Calculations on a (100) film of VZnGa2 (about 9 Å thick, with Ti for the outermost V) with HSE (remark: doubtful) yield a largest spin moment on one atom of 1.880 μB.

Calculations on Sc6ReO12 (space group R-3) with r²SCAN yield a largest spin moment on one atom of 0.536 μB.

Calculations on GdS2 (gadolinium disulfide) (space group P21/c) with r²SCAN yield a largest spin moment on one atom of 7.003 μB.

With r²SCAN, we obtain for the (11-20) facet of CrFrSe2 (space group R-3m) (7.7 Å thick) a largest spin moment on one atom of 3.242 μB.

With HSE, we obtain for CaMnF6 (space group Fm-3m) a largest spin moment on one atom of 2.856 μB.

With GGA-PBEsol, we obtain for AlCrZnS4 (space group Imma) a largest spin moment on one atom of 2.727 μB.

Calculations on melilite-type MnSr2Ge2OS6 with GGA-PBEsol (remark: not the ground state) yield a largest spin moment on one atom of 4.092 μB.

Calculations on the (110) surface of Gd2Ge2O7 (space group C2/m) (16.6 Å film) with SCAN+rVV10 yield a largest spin moment on one atom of 6.833 μB.

With WC, we obtain for the P_O defect (4-fold site) in CrRbS2O8 (space group P-3) (1/24 substitution) a largest spin moment on one atom of 2.365 μB.

Calculations on the (001) facet of CoI2O6 (space group P21) (9.3 Å thick) with HSE yield a largest spin moment on one atom of 2.682 μB.

With HSE, we obtain for Ta2MnSe4 (space group P-1) a largest spin moment on one atom of 4.369 μB.

With HISS, we obtain for HfMnMgSe4 (space group Imma) a largest spin moment on one atom of 4.568 μB.

Calculations on CdCrF6 (space group R-3) with r²SCAN yield a largest spin moment on one atom of 1.726 μB.

With PBEsol+SOC, we obtain for Gd2SrO4 (space group Fd-3m) (remark: doubtful) a largest spin moment on one atom of 6.728 μB and a largest orbital moment on one atom, in size of 0.017 μB. Measurements on Gd2SrO4 (Pnma) find an ordered moment of 6.8 μB (for Gd, 1.6 K, powder neutron diffraction).

With rVV10, we obtain for H2VO3 (space group C2/c) a largest spin moment on one atom of 0.762 μB.

With r2SCAN+rVV10, we obtain for the neutral V_Se defect in ordered CrS1.5Se0.5 (space group P3m1) (24-atom simulation cell) (remark: doubtful) a largest spin moment on one atom of 2.078 μB.

Calculations on SnVO4 (space group I41md) with HSE03 yield a largest spin moment on one atom of 0.893 μB.

Calculations on ordered PuOI0.25Cl0.75 (space group I4mm) with r²SCAN yield a largest spin moment on one atom of 4.451 μB.

With r2SCAN+D3(BJ)-ATM, we obtain for the (110) facet of RhSc4Mg3 (space group P4/mmm) (11.5 Å thick) a largest spin moment on one atom of 0.430 μB.

Calculations on the (001) facet of LuGdO3 (space group Pnma) (5.6 Å thick) with GGA-PBEsol yield a largest spin moment on one atom of 6.865 μB.

Calculations on CaFeOSe (space group Pnma) with r²SCAN yield a largest spin moment on one atom of 3.175 μB. Experiment gives CaFeOSe (Cmc21) an ordered moment of 3.52 μB (for Fe, 5 K, powder neutron diffraction).

Calculations on the (100) facet of HoSF (space group P4/nmm) (3.7 Å thick) with r²SCAN yield a largest spin moment on one atom of 3.923 μB.

With HSE, we obtain for MnMg2I3Br3 (space group P1) a largest spin moment on one atom of 4.549 μB.

Calculations on BiFeO4 (space group Cmmm) with HSE yield a largest spin moment on one atom of 4.219 μB.